First-principles data

## Cl3 H1 Hg1 [P-1, no. 2]
SCAN+rVV10 results
volume: 24.3 Å³ per atom

## Cd1 In4 P4 Se1 [R3m, no. 160]
r2SCAN+rVV10 results
volume: 26.0 Å³ per atom

## C1 Cl1 O2 Si1 [C2/m, no. 12]
r2SCAN+rVV10 results
volume: 17.9 Å³ per atom

## zirconium disulfide (ZrS2) [P6_3mc, no. 186]
rVV10 results
volume: 23.4 Å³ per atom

## Se3 Te3 V1 Zr2 [P3m1, no. 156]
r2SCAN+rVV10 results
volume: 26.7 Å³ per atom

## Pt1 V2 Zn5 [C222, no. 21]
r2SCAN results
volume: 14.2 Å³ per atom

## ordered Ga0.25Al0.75Sb [Pmm2, no. 25]
MN15 results
volume: 28.7 Å³ per atom

## As2 Ca1 Sr1 Zn1 [Cmc2_1, no. 36], (100) biaxial strain, ε = +1.6%
r2SCAN results
volume: 25.7 Å³ per atom

## C15 TiCo2
SG4 results
volume: 11.7 Å³ per atom
expt.: volume = 12.55 Å³/atom (diffraction)

## Ag2 Ba1 S2 Se1 Sr1 [Cm, no. 8], at a pressure of 1 GPa
PET-OMat-S+D3(BJ) (machine-learned potential) results
volume: 25.8 Å³ per atom

## Fe1 Sb1 Y3 [Pm-3m, no. 221]
OFR2 results
volume: 25.6 Å³ per atom

## ordered MgSe0.5Te0.5 [I-42d, no. 122], (001) biaxial strain, ε = -1.2%
vdW-DF-cx results
volume: 30.1 Å³ per atom

## Au2 Cu2 S4 Ti1 [I-42m, no. 121]
BLYP results
volume: 22.1 Å³ per atom

## Li2 Na1 Rb1 Te2 [P4mm, no. 99]
LDA results
volume: 27.7 Å³ per atom

## LaPt2Ag2 [Fmmm]
PET-MAD-S 1.6 (machine-learned potential) results
volume: 20.9 Å³ per atom

## Cu1 Nb6 Ni2 Pt3 [C2/m, no. 12]
vdW-DF2 results
volume: 16.7 Å³ per atom